We ran SevenNet-0 (machine-learned potential) on WC-type hafnium mononitride and found that its volume is 12.0 A^3/atom. In experiments on HfN (Fm-3m), the volume is 11.53 Å³/atom (diffraction).

We ran PBE+D3(BJ) on ordered InSb0.25P0.75 in P-43m and found that its volume is 28.0 A^3/atom.

We ran SevenNet-0 (machine-learned potential) on Ta2Nb4C3 in C2/m (ordering with C2/m symmetry, 39% of pairs unlike) and found that its volume is 14.2 A^3/atom.

When AlB3N2P2 in P3m1 is calculated with rev-vdW-DF2, the volume is 13.8 A^3/atom.

We ran PET-OMat-S (machine-learned potential) on PbSnSTe in R3m (+2.4% biaxial strain in the (0001) plane) and found that its volume is 30.5 A^3/atom.

When CuPt-ordered In0.5Ga0.5As in R3m is calculated with DFT (PBEsol), the volume is 25.5 A^3/atom.

When zincblende gallium antimonide in F-43m is calculated with DFT (r2SCAN), the volume is 28.9 A^3/atom.

When alpha-Bi2SeO5 is calculated with PBE+D3(BJ), the volume is 16.1 A^3/atom. In experiments on it, the volume is 15.91 Å³/atom (293 K, diffraction).